First-principles data

CuRhS₂ (space group No. 166) was studied in SevenNet-l3i5 (machine-learned potential), where its V/N equals 18.4 Å^3/atom. Within r2SCAN+SOC, TiTaRuAl (space group No. 47) is found to have a V/N of 15.4 Å^3/atom. TiIrRhCd (space group F-43m) was studied in r²SCAN, where its V/N equals 15.4 Å^3/atom. RbGeAs (space group P3m1) was studied in PBEsol+D3, where its V/N equals 27.7 Å^3/atom. AlB2-type scandium diboride (space group No. 191) was studied in r²SCAN, where its V/N equals 10.1 Å^3/atom. In the lab, it shows a volume of 10.08 Å³/atom (diffraction). GaAlSSe₂ (space group No. 9) was studied in r²SCAN, where its V/N equals 24.3 Å^3/atom. silicon monoselenide (space group No. 2) was studied in HSE06+D3(BJ), where its V/N equals 24.9 Å^3/atom. IrIn₂ (space group No. 189) was studied in SG4, where its V/N equals 18.8 Å^3/atom. Within MACE-MPA-0 (machine-learned potential), Pd₃Si₂ (space group No. 166) is found to have a V/N of 14.9 Å^3/atom. ordered Sn₀.₅Si₀.₅O₂ (space group No. 82) was studied in r²SCAN, where its V/N equals 17.9 Å^3/atom. ordered Mg₀.₂₅Zn₀.₇₅O (space group No. 65) was studied in DFT-LDA, where its V/N equals 9.3 Å^3/atom. YPt₂Al₃ (space group No. 191) was studied in SOGGA, where its V/N equals 17.1 Å^3/atom.